Calculated properties

r²SCAN+rVV10 gives ScPbIO6 [P312] an average volume per atom of 14.3 A^3/atom.
DFT-r2SCAN gives Hf3TiBi2As2 [P3m1] a density ρ of 10.96 g/cm³, a ⟨dNN⟩ of 2.707 Å, a unit cell dimension a of 3.903 Å, a cell parameter along the c axis of 13.21 Å and a ⟨dNN⟩ (Ti site, 3-fold coordination) of 2.567 Å.
In experiments on Bi2O2Se (I4/mmm), the electron mass is 0.14 m_e (body-centred tetragonal, single crystal, in the basal plane, 10 K, ARPES). DFT-PBEsol gives Bi2O2Se [I4/mmm] a CBM effective mass of 0.16 m₀.
DFT-PBEsol gives Ti2WMn3 [P4/mmm] a K0 of 231 GPa.
HSE06@PBE predicts that ordered W0.5Mo0.5S0.25Se1.75 [P3m1] (under biaxial strain of +1% in the (0001) plane) has a calculated minimum direct band gap of 1.082 eV.
DFT (LDA) gives PtV2Ge4 [R-3m] (remark: doubtful: it includes the strain energy of another functional's geometry) a formation energy from the elements of -0.11 eV/atom.
DFT-r2SCAN predicts that VCo4Ge6 [I-42m] (remark: doubtful: the average over energy may be far from the value at the Fermi level itself, and can even change the other way) has an average DOS within approximately ±0.4 eV of the Fermi level of 0.483 states/eV per atom.
DFT-PBEsol predicts that sillimanite (Al2SiO5) has a median energy of optical excitations of 12.47 eV.